Calculated properties

| Formula | Space group | System | experiment | Method | Remark | Cell volume per atom [A^3/atom] |
|---|---|---|---|---|---|---|
| SiSnO4 | Cmmm, #65 | - | - | PBEsol | - | 10.0 |
| Zr10Al3Sn3 | P-62m, #189 | - | - | PBE | - | 22.0 |
| AgRu3Si2 | P6/mmm | - | - | vdW-DF-cx | - | 15.6 |
| ZrWSiN | R3m, #160 | - | - | LDA | - | 13.7 |
| CsCl-type ThBi | - | - | - | r2SCAN+D3(BJ)-ATM | - | 30.2 |
| MnFe2Co | P2/m, #10 | +1% biaxial strain in the (001) plane | - | PBE | - | 11.5 |
| Zr2CN | C2/m | +2.4% biaxial strain in the (001) plane | - | AM05 | - | 12.8 |
| CaBe2CS | P3m1, #156 | +3.6% biaxial strain in the (0001) plane | - | PBEsol+D3(BJ) | - | 12.9 |
| CoNi4Si10 | I4/mmm | - | - | PET-OMat-S (machine-learned potential) | - | 13.2 |
| HfNiSi2 | Pmma, #51 | at 12 GPa | - | PET-MAD-S 1.6 (machine-learned potential) | - | 13.6 |
| Ga4PAsSb2 | Cm, #8 | -0.8% biaxial strain in the (001) plane | - | PW91 | - | 25.6 |
| Ti2RuAl3 | I-4m2, #119 | +1.2% biaxial strain in the (001) plane | - | PBE | - | 16.0 |
| In4P3As | Cm, #8 | +1.5% biaxial strain in the (001) plane | - | r2SCAN | - | 26.8 |
| Mg4CdZnAs4 | Pm, #6 | -1.5% biaxial strain in the (100) plane | - | PET-OMat-S+D3(BJ) (machine-learned potential) | - | 20.0 |
| vacancy-ordered double perovskite caesium hafnium iodide | - | - | volume 43.46 Å³/atom (diffraction) | PBE | - | 48.1 |
| Ge7Sn | Cm | - | - | PBEsol | - | 24.2 |
| AgLiTa2S6 | Cmmm, #65 | - | - | r2SCAN | - | 20.1 |
| Mg3SbH3 | Pm-3m, #221 | - | - | PET-OMat-S (machine-learned potential) | - | 20.7 |
| LaScO3 | P3m1 | - | LaScO3 (Pnma): volume 13.31 Å³/atom (diffraction) | PBE | - | 14.2 |
| Cd2SSe | R-3m, #166 | - | - | PBEsol | - | 21.1 |
| Hf2ZrC2N | P3m1, #156 | +2.4% biaxial strain in the (0001) plane | - | PBE | - | 12.9 |
| Al2SeS | Pmn21, #31 | +0.8% uniaxial strain along [100] | - | LDA | doubtful: it relaxed to a cell whose proportions differ from the given one's by over 8% | 23.0 |
| Pt3NiGe2Si2 | Pm | - | - | PET-OMat-S (machine-learned potential) | - | 15.3 |
| Cs2ClBr | P4/mmm, #123 | -1.5% biaxial strain in the (001) plane | - | PBEsol+D3(BJ) | - | 33.3 |